Calculated properties

Calculations on ZnCo₂Mn [Fm3̄m] with r2SCAN meta-GGA yield a calculated band gap of 0.00 eV.

Calculations on CaBeB2C [Pnma] with HSE06 hybrid DFT yield a calculated band gap of 0.17 eV.

Calculations on GaCr₆Ge [Pm3̄] (no spin) with r2SCAN meta-GGA yield a calculated band gap of 0.00 eV.

Calculations on Ti₂Te₂S [R3̄m] with r2SCAN+rVV10 yield a calculated band gap of 0.00 eV.

With r2SCAN0, we obtain for BeSiF6 [R-3] a calculated band gap of 12.86 eV.

With HSEsol, we obtain for ScYCl₃ [C2/m] a calculated band gap of 1.05 eV.

With HSE06 hybrid DFT, we obtain for AgCuCl4 [P-1] a calculated band gap of 1.22 eV.

Calculations on Ni₃Th₂P₄ [P4̄m2] with HSE06 hybrid DFT yield a calculated band gap of 0.00 eV.

With r2SCAN+U, we obtain for Ni₂BaF₆ [Pnma] a calculated band gap of 5.14 eV.

Calculations on Sn₃Fe₂S₆ [P31m] with r2SCAN meta-GGA yield a calculated band gap of 0.87 eV.

Calculations on Cs3OCl [R-3] with HSE06 hybrid DFT yield a calculated band gap of 2.40 eV.

With GW (G0W0@r2SCAN), we obtain for lithium tetrafluoroborate [P3₁21] (start: r²SCAN) a calculated band gap of 14.18 eV.

Calculations on BaSrHg2O4 [R-3m] with HSE06 hybrid DFT yield a calculated band gap of 4.01 eV.

Calculations on AgRa₃O₄ [Pmmm] with r2SCAN meta-GGA yield a calculated band gap of 0.00 eV.

Calculations on Bi₂Mg₂Sr [P3̄m1] with HSE06 hybrid DFT yield a calculated band gap of 1.07 eV.

With r2SCAN meta-GGA, we obtain for KWN2 [I-42d] a calculated band gap of 0.00 eV.

With HSE06 hybrid DFT, we obtain for CdPbTeO₆ [P312] a calculated band gap of 2.15 eV.

Calculations on Cs₃As₂Cl₉ [R3m] with r2SCAN+rVV10 yield a calculated band gap of 3.07 eV.

Calculations on Ta₂Hf₂Mg₃S₈ [P2/m] with DFT (PBEsol) yield a calculated band gap of 0.19 eV.

With r2SCAN meta-GGA, we obtain for Mn₅Ge₃ [P6₃/mcm] a calculated band gap of 0.00 eV. Measurements on it find a band gap of 0 eV (metallic, no gap).

Calculations on B2 lead selenide with HSE06 hybrid DFT yield a calculated band gap of 0.00 eV. Experiment gives PbSe (Fm-3m) a band gap of 0.28 eV (300 K).

Calculations on Pb2BeF6 [P-3m1] with HSE06 hybrid DFT yield a calculated band gap of 6.37 eV.

With HSE06 hybrid DFT, we obtain for ordered Zr₀.₅Ti₀.₅O₂ [C2/m] a calculated band gap of 4.80 eV. When Zr0.5Ti0.5O2 (alloy, Pbcn) is measured, the band gap is 3.65 eV (diffuse reflectance at room temperature).

With HSE06 hybrid DFT, we obtain for Sr3Al2W2O12 [P-4m2] a calculated band gap of 4.00 eV.

Calculations on CoK₂P₂ [Cmcm] with r2SCAN meta-GGA yield a calculated band gap of 0.00 eV.

Calculations on LaF3 [Pnma] with HSE06 hybrid DFT yield a calculated band gap of 9.74 eV. In experiments on LaF3 (P-3c1), the band gap is 9.7 eV.

Calculations on RbCoGe2O6 [C2/c] with HSE06 hybrid DFT yield a calculated band gap of 3.21 eV.

With HSE06 hybrid DFT, we obtain for Ba3PtI4 [P63/m] a calculated band gap of 0.88 eV.

With HSE06 hybrid DFT, we obtain for NbLaF₈ [Cccm] a calculated band gap of 6.24 eV.

Calculations on zirconium triiodide [R32] with HSE06 hybrid DFT yield a calculated band gap of 1.27 eV.

With HSE06 hybrid DFT, we obtain for RbPaS3 [Pm-3m] a calculated band gap of 2.13 eV.

With HSE06 hybrid DFT, we obtain for marcasite-type osmium ditelluride a calculated band gap of 1.12 eV.